Calculated properties

Mg$_3$Zn$_5$S$_4$Se$_4$ (space group Pm) was studied in PBEsol, where its cell parameter a equals 9.450 Å, its cell parameter along the b axis equals 3.953 Å, its lattice parameter c equals 9.454 Å, its D$_{calc}$ equals 3.973 g cm⁻³, its ⟨d$_{NN}$⟩ equals 2.385 Å and its angle between the a and c axes of the conventional cell equals 92.90 deg.

Ti4Co7Ge6 (space group Im-3m) (at 8 GPa) was studied in PBEsol, where its cell parameter a equals 7.465 Å, its D$_{calc}$ equals 8.302 g cm⁻³, its ⟨d$_{NN}$⟩ equals 2.403 Å, its d$_{min}$(Ti–first shell) equals 2.639 Å, its distance from Ti to its farthest first-shell neighbor equals 2.679 Å and its dilatation ΔV/V equals -3.717 %.

NaHZnP2O7 (space group P-1) (+1.5% uniaxial strain along [100]) was studied in PBE, where its cell parameter a equals 6.688 Å, its cell parameter along the b axis equals 6.579 Å, its lattice parameter c equals 6.847 Å, its D$_{calc}$ equals 3.188 g cm⁻³, its ⟨d$_{NN}$⟩ equals 1.568 Å and its d$_{min}$(Na–first shell) equals 2.401 Å.

GeSiN$_2$O (space group P2$_1$) (ε$_{biax}$ = -0.75% in the (100) plane) was studied in PBE, where its cell parameter a equals 5.425 Å, its cell parameter along the b axis equals 4.988 Å, its lattice parameter c equals 5.386 Å, its D$_{calc}$ equals 3.686 g cm⁻³, its ⟨d$_{NN}$⟩ equals 1.705 Å and its d$_{min}$(Ge–first shell) equals 1.776 Å.

TlGaSSe (space group P-6m2) was studied in rVV10, where its cell parameter a equals 3.926 Å, its lattice parameter c equals 16.27 Å, its D$_{calc}$ equals 5.886 g cm⁻³, its ⟨d$_{NN}$⟩ equals 2.590 Å, its d$_{min}$(Ga–first shell) equals 2.459 Å and its distance from Ga to its farthest first-shell neighbor equals 2.496 Å.

beta-CoAl was studied in PBEsol, where its cell parameter a equals 2.822 Å, its D$_{calc}$ equals 6.345 g cm⁻³ and its ⟨d$_{NN}$⟩ equals 2.444 Å. In the lab, CoAl (Pm-3m) shows a = 2.854 Å (β) and a density of 6.14 g/cm³ (B2, from lattice parameters).

HfPtSi (space group Pnma) (ε$_{biax}$ = +1.5% in the (001) plane) was studied in PBEsol, where its cell parameter a equals 6.629 Å, its cell parameter along the b axis equals 3.924 Å, its lattice parameter c equals 7.423 Å, its D$_{calc}$ equals 13.82 g cm⁻³, its ⟨d$_{NN}$⟩ equals 2.549 Å and its d$_{min}$(Pt–first shell) equals 2.459 Å. Experimentally, HfPtSi (Pnma) has a = 6.55, b = 3.881, c = 7.505 Å (quoted from experiment, on the paper's own axes).

Within PBE+U, Sr$_5$Ta$_2$V$_2$O$_{15}$ (space group P-3m1) is found to have a cell parameter a of 5.594 Å and a lattice parameter c of 11.50 Å.

AuCuSn2 (space group P-6m2) (-2% uniaxial strain along [1-100]) was studied in PBEsol, where its cell parameter a equals 4.179 Å, its lattice parameter c equals 10.55 Å, its D$_{calc}$ equals 10.21 g cm⁻³, its ⟨d$_{NN}$⟩ equals 2.632 Å, its d$_{min}$(Au–first shell) equals 2.625 Å and its distance from Au to its farthest first-shell neighbor equals 2.853 Å.

TaV$_2$W$_3$ (space group Cmmm) (uniaxially strained by +1.5% along [100]) was studied in LDA, where its cell parameter a equals 3.147 Å, its cell parameter along the b axis equals 4.424 Å, its lattice parameter c equals 12.82 Å, its D$_{calc}$ equals 15.52 g cm⁻³, its ⟨d$_{NN}$⟩ equals 2.613 Å and its d$_{min}$(V–first shell) equals 2.592 Å.

Sn$_2$SeTe (space group R-3m) (under 1.5 GPa) was studied in PBEsol, where its cell parameter a equals 4.294 Å, its lattice parameter c equals 20.90 Å, its D$_{calc}$ equals 6.629 g cm⁻³, its ⟨d$_{NN}$⟩ equals 2.996 Å, its d$_{min}$(Te–first shell) equals 3.101 Å and its distance from Te to its farthest first-shell neighbor equals 3.101 Å.

MnCo$_7$ (space group P4/mmm) (ε$_{biax}$ = +2% in the (001) plane) was studied in PBEsol, where its cell parameter a equals 5.713 Å, its lattice parameter c equals 2.660 Å, its D$_{calc}$ equals 8.941 g cm⁻³, its ⟨d$_{NN}$⟩ equals 2.416 Å, its d$_{min}$(Co–first shell) equals 2.413 Å and its distance from Co to its farthest first-shell neighbor equals 2.424 Å.

Sr$_3$Co$_8$Tl$_2$Sn (space group Pnnm) was studied in PBE, where its cell parameter a equals 10.65 Å, its cell parameter along the b axis equals 12.55 Å and its lattice parameter c equals 4.169 Å.

Within PBE, GaVO$_4$ (space group Pmc2$_1$) is found to have a cell parameter a of 2.884 Å, a cell parameter along the b axis of 4.891 Å, a lattice parameter c of 9.755 Å, a D$_{calc}$ of 4.457 g cm⁻³ and a ⟨d$_{NN}$⟩ of 1.871 Å.

Within PBEsol, ZnSO4 (space group Pnma) (remark: doubtful: the cell may not be fully relaxed) is found to have a cell parameter a of 8.617 Å, a lattice parameter c of 4.771 Å and a D$_{calc}$ of 3.906 g cm⁻³. When it is measured, a = 8.58, b = 6.73, c = 4.77 Å (diffraction, on the paper's own axes) and the density is 3.8 g/cm³ (orthorhombic, 298 K).

Within PBEsol, CsPbBr$_2$I (space group Amm2) (uniaxially strained by +1.5% along [100]) is found to have a cell parameter a of 6.171 Å, a cell parameter along the b axis of 11.70 Å, a lattice parameter c of 12.21 Å, a D$_{calc}$ of 4.723 g cm⁻³, a ⟨d$_{NN}$⟩ of 3.137 Å and a d$_{min}$(I–first shell) of 3.102 Å.

RbKAs$_2$F$_{12}$ (space group P-1) (ε$_{biax}$ = +0.8% in the (001) plane) was studied in PBEsol, where its cell parameter a equals 5.040 Å, its cell parameter along the b axis equals 5.043 Å, its lattice parameter c equals 9.985 Å, its D$_{calc}$ equals 3.398 g cm⁻³, its ⟨d$_{NN}$⟩ equals 1.905 Å and its d$_{min}$(As–first shell) equals 1.751 Å.

Within r2SCAN, CdSnO$_3$ (space group Pnma) is found to have a cell parameter a of 5.615 Å, a cell parameter along the b axis of 7.922 Å, a lattice parameter c of 5.491 Å, a D$_{calc}$ of 7.591 g cm⁻³, a ⟨d$_{NN}$⟩ of 2.106 Å and a d$_{min}$(Cd–first shell) of 2.261 Å. In the lab, CdSnO3 (Pnma) shows a = 7.8 Å (perovskite, monoclinic pseudocubic cell, 8 formula units, on the paper's own axes) and a density of 7.615 g/cm³ (perovskite type, X-ray cell volume).

GaAlAs2 (space group P3m1) (+1.5% biaxial strain in the (0001) plane) was studied in PBEsol, where its cell parameter a equals 4.071 Å, its lattice parameter c equals 19.67 Å, its D$_{calc}$ equals 4.351 g cm⁻³, its ⟨d$_{NN}$⟩ equals 2.475 Å, its d$_{min}$(As–first shell) equals 2.474 Å and its strain along the (0001) plane normal equals -0.663 %.

Within PBE+D3(BJ), In$_3$GaSe$_4$ (space group P3m1) (ε$_{biax}$ = -0.5% in the (11-20) plane) is found to have a cell parameter a of 3.950 Å, a lattice parameter c of 16.52 Å, a D$_{calc}$ of 5.413 g cm⁻³, a ⟨d$_{NN}$⟩ of 2.612 Å, a d$_{min}$(Se–first shell) of 2.532 Å and a distance from Se to its farthest first-shell neighbor of 2.644 Å.

HfZrTi$_2$Si$_4$ (space group Pm) was studied in PBEsol, where its cell parameter a equals 5.122 Å, its cell parameter along the b axis equals 3.694 Å, its lattice parameter c equals 6.711 Å, its D$_{calc}$ equals 6.251 g cm⁻³, its ⟨d$_{NN}$⟩ equals 2.525 Å and its angle between the a and c axes of the conventional cell equals 91.11 deg.

WPdSi (space group Pnma) (+1% biaxial strain in the (001) plane) was studied in PBE, where its cell parameter a equals 6.585 Å, its cell parameter along the b axis equals 3.675 Å, its lattice parameter c equals 7.390 Å, its D$_{calc}$ equals 11.82 g cm⁻³, its ⟨d$_{NN}$⟩ equals 2.440 Å and its d$_{min}$(W–first shell) equals 2.615 Å.

Within LDA, TiMoN$_2$ (space group P6$_3$/mmc) (ε$_{biax}$ = -2% in the (0001) plane) is found to have a cell parameter a of 2.761 Å, a lattice parameter c of 11.09 Å, a D$_{calc}$ of 7.791 g cm⁻³, a ⟨d$_{NN}$⟩ of 2.107 Å, a d$_{min}$(Ti–first shell) of 2.125 Å and a distance from Ti to its farthest first-shell neighbor of 2.125 Å.

Cs$_3$MoF$_6$ (space group Fm-3m) (under 15 GPa) was studied in PBEsol, where its cell parameter a equals 8.882 Å, its D$_{calc}$ equals 5.770 g cm⁻³, its ⟨d$_{NN}$⟩ equals 2.256 Å and its average distance from the Cs site to its first coordination shell equals 3.014 Å.

ilmenite-type MnGeO$_3$ (uniaxially strained by +2% along [0001]) was studied in PBEsol, where its cell parameter a equals 4.996 Å, its lattice parameter c equals 14.67 Å, its D$_{calc}$ equals 5.517 g cm⁻³, its ⟨d$_{NN}$⟩ equals 1.930 Å, its d$_{min}$(O–first shell) equals 1.893 Å and its distance from O to its farthest first-shell neighbor equals 2.081 Å. Experimentally, unstrained MnGeO3 (R-3) has a = 5.015, c = 14.324 Å (X-ray diffraction). Experimentally, unstrained MnGeO3 (orthopyroxene (enstatite type), Pbca) has a density of 4.777 g/cm³ (X-ray lattice constants).

Co$_3$Pd$_3$In$_2$Bi$_2$ (space group Pmm2) (ε$_{biax}$ = -1% in the (010) plane) was studied in PBEsol, where its cell parameter a equals 4.344 Å, its cell parameter along the b axis equals 5.330 Å, its lattice parameter c equals 7.532 Å, its D$_{calc}$ equals 10.89 g cm⁻³, its ⟨d$_{NN}$⟩ equals 2.525 Å and its d$_{min}$(Co–first shell) equals 2.384 Å.

Ge5C3 (space group Amm2) (at 5 GPa) was studied in PBE, where its cell parameter a equals 3.288 Å, its cell parameter along the b axis equals 6.936 Å, its lattice parameter c equals 10.22 Å, its D$_{calc}$ equals 5.688 g cm⁻³ and its ⟨d$_{NN}$⟩ equals 1.959 Å.

Within r2SCAN, CoPt$_2$RuSi$_4$ (space group Pm) is found to have a cell parameter a of 5.430 Å, a cell parameter along the b axis of 3.317 Å, a lattice parameter c of 6.130 Å, a D$_{calc}$ of 9.964 g cm⁻³, a ⟨d$_{NN}$⟩ of 2.348 Å and an angle between the a and c axes of the conventional cell of 90.61 deg.

Within PBEsol, Co$_3$NiGeSi$_3$ (space group Pm) is found to have a cell parameter a of 5.208 Å, a cell parameter along the b axis of 3.096 Å, a lattice parameter c of 5.865 Å, a D$_{calc}$ of 6.890 g cm⁻³, a ⟨d$_{NN}$⟩ of 2.268 Å and an angle between the a and c axes of the conventional cell of 90.10 deg.

Within PBEsol, thortveitite-type In$_2$Ge$_2$O$_7$ (under 6 GPa) is found to have a cell parameter a of 6.607 Å, a cell parameter along the b axis of 8.654 Å, a lattice parameter c of 4.898 Å, a D$_{calc}$ of 5.887 g cm⁻³ and a ⟨d$_{NN}$⟩ of 1.807 Å. Experiment gives In2Ge2O7 (C2/m) a = 6.647, b = 8.773, c = 4.918 Å (300 K, X-ray diffraction, on the paper's own axes).

alpha-PbO2-type GeO2 (space group Pbcn) was studied in PBE, where its cell parameter a equals 4.375 Å, its cell parameter along the b axis equals 5.410 Å, its lattice parameter c equals 4.840 Å, its D$_{calc}$ equals 6.067 g cm⁻³, its ⟨d$_{NN}$⟩ equals 1.897 Å and its shortest Ge nearest-neighbor distance equals 1.897 Å. Measurements on GeO2 (amorphous) find a density of 3600 kg/m³.

Zr$_4$CdAlC$_2$ (space group P-6m2) (ε$_{biax}$ = -0.75% in the (0001) plane) was studied in PBE, where its cell parameter a equals 3.296 Å, its lattice parameter c equals 15.02 Å, its D$_{calc}$ equals 6.207 g cm⁻³, its ⟨d$_{NN}$⟩ equals 2.495 Å, its d$_{min}$(Cd–first shell) equals 3.219 Å and its distance from Cd to its farthest first-shell neighbor equals 3.296 Å.